According to r²SCAN, cubic YCd3 (Fm-3m) has an electrical resistivity due to phonon scattering at 300 K in the direction of highest conductivity, calculated with r²SCAN of 14.44 micro-ohm cm, a ratio of the largest to the smallest principal resistivity calculated with r2SCAN of 1, a Ziman resistivity ρe-ph at T = 77 K (r²SCAN) of 3.11 micro-ohm cm, a temperature coefficient of the phonon-limited resistivity at 300 K in r2SCAN of 0.34 % per K, a Drude mean free time of electrons at 300 K from the r2SCAN functional of 11.6 fs and an unscreened plasma frequency ωp from the r²SCAN functional of 5.40 eV.
At the r²SCAN+rVV10 level, monoclinic Hg2MoO4 (mercurous molybdate) (P2/c) shows a mass per unit volume of 7.15 g/cc, an E_compound − E_competing phases of 51 meV/atom and an energy of cohesion of 4.05 eV per atom.
At the PBEsol, from the optical spectrum level, orthorhombic SrCd4Al (Cmmm) (wavelength: 532, thickness: 10) shows an ωp,intra of 5.48 eV.
According to r²SCAN+rVV10, tetragonal Cs2AgGeBr2Cl4 (I4/mmm) has a mass per unit volume of 4.36 g/cc, an E_compound − E_competing phases of 18 meV/atom, an energy of cohesion of 3.13 eV per atom and a DOS at the Fermi level of 0.13 per eV per atom.
At the r²SCAN level, cubic NaZrRuH6 (F-43m) shows a net magnetization of 0.1 μB per atom.
At the r²SCAN level, cubic Li2CaC (Fm-3m) shows a net magnetization of 0.0 μB per atom.
When InN (P63mc) is measured, the band gap is 0.7 eV (photoluminescence). At the HSE06 level, hexagonal indium nitride shows a calculated electronic band gap of 0.7 eV.
According to r²SCAN+rVV10, trigonal In4V2O7 (P-3m1) has a formation energy per atom of -1.8 eV per atom.
According to GGA-PBEsol, monoclinic PdAu3Tl2Sb2 (Pm) has a net magnetization of 0.0 μB per atom.
At the HSE06 level, orthorhombic Sc2Te3 (scandium(III) telluride) (Fddd) shows a formation energy per atom of -1.4 eV per atom.
According to r²SCAN, triclinic Y2Zr3O9 (P1) has a formation energy per atom of -3.8 eV per atom.
At the the Bethe-Salpeter equation (on r²SCAN's bands) level, CsTl7(TeO3)4 (P1) shows a Bethe-Salpeter binding energy Eb of the first singlet exciton of 0.374 eV, an offset above S1 of the lowest singlet exciton that is not optically dark of 0.000 meV and a singlet–triplet exchange splitting of the lowest exciton of 81.6 meV.
According to r²SCAN+rVV10, rhombohedral Ba2BiVO6 (R-3) has a net magnetization of 0.0 μB per atom.
At the HSE06 level, Li2MoO3(TeO3) (R3) shows a calculated minimum direct band gap of 3.78 eV.
At the a constant relaxation time in r²SCAN with spin-orbit coupling level, CaCl2-type platinum dioxide (temperature: 600, doping: 21) shows a thermoelectric power for 10²¹ electrons/cm³ at 600 K assuming a constant relaxation time of -237 uV/K and a Seebeck coefficient at 600 K and a hole concentration of 10²¹ cm⁻³ in the constant relaxation time approximation of 226 uV/K.
At the r²SCAN+rVV10 level, rhombohedral Ba2NiTiO6 (R-3m) shows a mass per unit volume of 6.08 g/cc, an E_compound − E_competing phases of 0 meV/atom and an energy of cohesion of 5.89 eV per atom.
When LaGa2 (P6/mmm) is measured, the formation enthalpy is -207 kJ/mol, or -0.7151 eV/atom (298.15 K, liquid gallium solution calorimetry). At the GGA-PBE level, hexagonal LaGa2 (P6/mmm) shows a formation energy per atom of -0.7 eV per atom.
At the r²SCAN level, monoclinic CsTlO2 (C2/c) (remark: without LO-TO splitting) shows a highest phonon wavenumber at q = 0 (without LO–TO splitting) of 585 cm⁻¹.
According to rev-vdW-DF2, cubic Nb3Mo4Pd (Im-3m) has a net magnetization of 0.0 μB per atom.
According to GGA-PBE, hexagonal KHfS2 (P63/mmc) has a net magnetization of 0.1 μB per atom.
According to Boltzmann equation in PET-MAD, on a structure that the potential relaxed and DFT didn't, HfSeS (P3m1) (temperature: 300) has a MLIP-BTE fraction of phonon thermal conductivity arising from intermode tunneling at 300 K of 1 %, a relative contribution of four-phonon processes to the scattering of heat-carrying modes at 300 K, from the Boltzmann transport equation with a machine-learned potential of 13 % and a phonon MFP at 50% of cumulative κL at 300 K from the Boltzmann transport equation with an MLIP of 61.6 nm.
At the r²SCAN level, monoclinic Ba3Lu4(PO4)6 (P21) shows a formation energy per atom of -3.2 eV per atom.
At the r²SCAN+rVV10, from the Fermi surface level, Mg2Rh (I4/mmm) shows a ⟨ħω_p⟩ of 5.59 eV.
At the r²SCAN+rVV10, under hydrostatic pressure level, rhombohedral Ra2AsBr (R-3m) shows a B (hydrostatic compression) of 27 GPa.